Calculated properties

Compound & Space group & Case & Method & Formation energy [eV/atom] & measured \\
\hline
orthorhombic RbOH·H2O & Cmc21 & - & rev-vdW-DF2 & -1.27 & RbOH(H2O) (phase not stated): formation enthalpy = -178.98 kcal/mol (single crystal, 298 K) \\
hexagonal Li4CuBeGe2 & P-6m2 & - & r²SCAN & -0.29 & - \\
trigonal Ge2TeO6 & P-31m & - & r²SCAN & -1.46 & - \\
orthorhombic Hg2ZnBr6 & C222 & - & r2SCAN+rVV10 & -0.66 & - \\
orthorhombic TiVH3 & Pmm2 & - & r²SCAN & -0.37 & - \\
orthorhombic CuBe2BS4 & Pna21 & - & HSE & -0.79 & - \\
tetragonal SmCo2N2 & I4/mmm & - & GGA-PBEsol & -0.38 & - \\
tetragonal LiNiF2 & I41/amd & - & r2SCAN+U & -2.02 & - \\
monoclinic SnSeS & P2/m & - & r2SCAN+rVV10 & -0.47 & - \\
tetragonal Hf2Ni2GaBi & P-4m2 & spin-paired calculation & r²SCAN & -0.51 & - \\
RaPb2F6 & Immm & - & r2SCAN+rVV10 & -3.08 & - \\
rhombohedral CsAl(CO3)2 & R-3m & - & HSE & -1.97 & - \\
orthorhombic Sc2(CO3)F4 & Amm2 & - & HSE & -3.27 & - \\
orthorhombic (HBr)(HI)2 & Cmc21 & - & r2SCAN+rVV10 & -0.08 & - \\
orthorhombic CaLa3Si4 & Amm2 & - & r²SCAN & -0.74 & - \\
RbAlAs2 & P42/mnm & - & r2SCAN+rVV10 & -0.60 & - \\
hexagonal LiGaGe & P63mc & - & r2SCAN+rVV10 & -0.32 & - \\
CuHgTeI & R3m & - & r2SCAN+rVV10 & -0.13 & - \\
trigonal TaRh2B2 & P31 & - & r²SCAN & -0.63 & - \\
orthorhombic YPaPt4 & Amm2 & - & r²SCAN & -1.17 & - \\
SbF3 & Aea2 & - & PBE0 & -2.38 & SbF3 (orthorhombic, Ama2): formation enthalpy = -915.5 kJ/mol, or -2.372 eV/atom (298 K) \\
cubic Ta2WFe & Fm-3m & - & r²SCAN & -0.01 & - \\
KTi4S8 & I4/m & - & r2SCAN+rVV10 & -1.56 & - \\
tetragonal BaSmNi2O5 & P4/mmm & - & r²SCAN & -2.30 & - \\
Cu2ZnSnS4 & Pc & - & r²SCAN & -0.57 & Cu2ZnSnS4 (I-4): formation enthalpy = -468 kJ/mol (at 298 K, by reaction calorimetry from simple sulphides) \\
monoclinic KAlSe2 & C2/c & spin-paired calculation & r2SCAN+rVV10 & -1.31 & - \\
monoclinic BiCl2F & Cm & - & vdW-DF-cx & -1.54 & - \\
orthorhombic GeBrF & Pna21 & - & r2SCAN+rVV10 & -1.37 & - \\
monoclinic KNH2 & P21/m & - & HSE06+D3 & -0.45 & formation enthalpy = -28.25 kcal/mol (298 K) \\
tetragonal LuZrReZn & P4mm & - & r2SCAN+rVV10 & -0.24 & - \\
CaMoB4 & P6/mmm & - & r²SCAN & -0.39 & - \\
orthorhombic ScFe4Si2 & Pnnm & spin-paired calculation & r²SCAN & -0.13 & - \\